DFT results

rocksalt hafnium mononitride (Fm-3m) / PBE / volume: 11.7 Å³/atom; vs expt.: volume 11.53 Å³/atom (diffraction)
orthorhombic CdHgZnTe3 (Imm2) / Stillinger-Weber (force field) / volume: 31.9 Å³/atom
orthorhombic ZnGeN2 (Pna21) / PET-OMat-S (machine-learned potential) / volume: 11.7 Å³/atom; vs expt.: volume 11.40 Å³/atom (diffraction)
rhombohedral ordered Ga0.25Al0.75N (R-3m) / SevenNet-0 (machine-learned potential) / volume: 8.6 Å³/atom
NbWS3Se (Cm) / r2SCAN+D3(BJ) / volume: 19.4 Å³/atom
Sn2SiGeO8 (Immm) / rigid-ion Morse (force field) / volume: 10.4 Å³/atom
Sr2TiSnO6 (P4/mmm) / PBEsol / volume: 12.6 Å³/atom
hexagonal-diamond Ge (P63/mmc) / PET-MAD-S 1.6 (machine-learned potential) / volume: 23.0 Å³/atom; vs expt.: Ge (Fd-3m): volume 22.63 Å³/atom (298 K, diffraction)
orthorhombic Ga3PN2 (Cmc2_1) / PET-OMat-S (machine-learned potential) / volume: 14.3 Å³/atom
monoclinic gallium(III) phosphide (C2/m) / r2SCAN / volume: 20.3 Å³/atom; vs expt.: GaP (F-43m): volume 20.24 Å³/atom (diffraction)
rhombohedral ScSbSeTe2 (R3m) / PBE+D3(BJ) / volume: 27.7 Å³/atom
monoclinic potassium fluorohafnate (C2/c) / PBE / volume: 15.1 Å³/atom